First-principles data

According to HSE06, Cs$_{2}$KInH$_{6}$ [Fm$\bar{3}$m, no. 225] has a computed least direct gap of 3.36 eV and a computed band gap with spin-orbit coupling of 3.00 eV. At the HSE06 level, AcMn2PaO8 [I-4] shows a computed least direct gap of 2.74 eV and a computed band gap with spin-orbit coupling of 2.60 eV. At the r2SCAN level, AcAgCr$_{2}$O$_{8}$ [P$\bar{3}$m1, no. 164] shows a computed least direct gap of 1.96 eV and a computed band gap with spin-orbit coupling of 1.86 eV. At the r²SCAN+rVV10 level, LiY$_{2}$AgTe$_{4}$ [P2/m, no. 10] shows a computed least direct gap of 1.40 eV and a computed band gap with spin-orbit coupling of 0.93 eV. According to r2SCAN, Cs2RbHg2F7 [I4/mmm] has a computed least direct gap of 3.45 eV and a computed band gap with spin-orbit coupling of 1.75 eV. At the HSE06 level, AgMg$_{2}$WO$_{6}$ [P2$_{1}$/c, no. 14] shows a computed least direct gap of 1.86 eV and a computed band gap with spin-orbit coupling of 1.73 eV. At the HSE06 level, PbPt(PO$_{4}$)$_{2}$ [C2/m, no. 12] shows a computed least direct gap of 3.45 eV, a computed band gap with spin-orbit coupling of 3.32 eV and a computed least direct gap with spin-orbit coupling of 3.48 eV. At the HSE06 level, C3H5KO4 [P21/c] shows a computed least direct gap of 6.99 eV and a computed band gap with spin-orbit coupling of 6.94 eV. At the r²SCAN+rVV10 level, Ba$_{3}$ThTe$_{7}$ [Imm2, no. 44] shows a computed least direct gap of 0.40 eV and a computed band gap with spin-orbit coupling of 0.33 eV. At the HSE06 level, Hf2Ni2AlBi [I-42d] shows a computed least direct gap of 0.52 eV, a computed band gap with spin-orbit coupling of 0.48 eV and a computed least direct gap with spin-orbit coupling of 0.48 eV. According to HSE06, LiMn$_{2}$O$_{2}$(PO$_{4}$)$_{2}$ [P1, no. 1] has a computed least direct gap of 2.68 eV. At the HSE06 level, Th2NpN5 [C2/c] shows a computed least direct gap of 1.91 eV, a computed band gap with spin-orbit coupling of 1.55 eV and a computed least direct gap with spin-orbit coupling of 1.55 eV. According to r2SCAN, Sr$_{2}$GeF$_{8}$ [C2/m, no. 12] has a computed least direct gap of 6.30 eV. At the HSE06 level, CdZn$_{3}$O$_{4}$ [Pmn2$_{1}$, no. 31] shows a computed least direct gap of 1.99 eV and a computed band gap with spin-orbit coupling of 1.97 eV. In the lab, CdZn3O4 (alloy, P63mc) shows a band gap of 2.46 eV (film, near-band-edge luminescence). According to HSE06, C$_{14}$H$_{15}$NO$_{3}$S [P2$_{1}$, no. 4] has a computed least direct gap of 3.96 eV and a computed band gap with spin-orbit coupling of 3.95 eV. At the HSE06 level, SrBeAsF [P4/nmm, no. 129] shows a computed least direct gap of 1.80 eV, a computed band gap with spin-orbit coupling of 1.69 eV and a computed least direct gap with spin-orbit coupling of 1.69 eV. At the HSE06 level, K$_{2}$WCl$_{2}$F$_{4}$ [C2/m, no. 12] shows a computed least direct gap of 2.49 eV. According to HSE06, C$_{12}$H$_{10}$CuN$_{6}$O$_{3}$ [P$\bar{1}$, no. 2] has a computed least direct gap of 2.94 eV. According to r²SCAN+rVV10, Cs$_{3}$Bi$_{5}$Cu$_{2}$S$_{10}$ [Pnnm, no. 58] has a computed least direct gap of 0.71 eV and a computed band gap with spin-orbit coupling of 0.32 eV. According to HSE06, K$_{2}$HgO$_{2}$ [I4/mmm, no. 139] has a computed least direct gap of 3.71 eV, a computed band gap with spin-orbit coupling of 3.35 eV and a computed least direct gap with spin-orbit coupling of 3.68 eV. According to HSE06, KFe$_{2}$S$_{2}$ [I4/mmm, no. 139] has a computed least direct gap of 1.51 eV. According to r²SCAN+rVV10, Na$_{3}$InS$_{3}$ [C2/c, no. 15] has a computed least direct gap of 2.79 eV. According to r²SCAN+rVV10, Rb$_{3}$PaSn$_{2}$Te$_{6}$ [C2/m, no. 12] has a computed least direct gap of 0.95 eV and a computed band gap with spin-orbit coupling of 0.76 eV. According to HSE06, Na$_{3}$Am$_{2}$(BO$_{3}$)$_{3}$ [Amm2, no. 38] has a computed least direct gap of 3.13 eV. At the HSE06 level, Eu$_{3}$In$_{2}$P$_{4}$ [Pnnm, no. 58] shows a computed least direct gap of 0.26 eV. In the lab, it shows a band gap of 0.5 eV (approximate, from Eg/2kT fit over 130-300 K, resistivity vs temperature). According to HSE06, CdSiAsP [Cc, no. 9] has a computed least direct gap of 1.82 eV and a computed band gap with spin-orbit coupling of 1.80 eV. According to HSE06, Fr$_{3}$LaSb$_{2}$O$_{6}$ [P$\bar{3}$m1, no. 164] has a computed least direct gap of 4.06 eV, a computed band gap with spin-orbit coupling of 3.98 eV and a computed least direct gap with spin-orbit coupling of 4.01 eV. At the HSE06 level, SbO$_{2}$(OH) [Fdd2, no. 43] shows a computed least direct gap of 3.16 eV, a computed band gap with spin-orbit coupling of 3.17 eV and a computed least direct gap with spin-orbit coupling of 3.17 eV. According to HSE06, RbLaSeS [R3m, no. 160] has a computed least direct gap of 3.50 eV, a computed band gap with spin-orbit coupling of 3.04 eV and a computed least direct gap with spin-orbit coupling of 3.40 eV. At the HSE06 level, Cs$_{2}$Rb$_{3}$OsO$_{6}$ [C2/m, no. 12] shows a computed least direct gap of 1.35 eV. At the r²SCAN+U level, NaZnCrF$_{6}$ [P$\bar{3}$1c, no. 163] shows a computed least direct gap of 4.23 eV. At the HSE06 level, Mg$_{2}$Cr$_{3}$O$_{8}$ [P$\bar{1}$, no. 2] shows a computed least direct gap of 2.03 eV.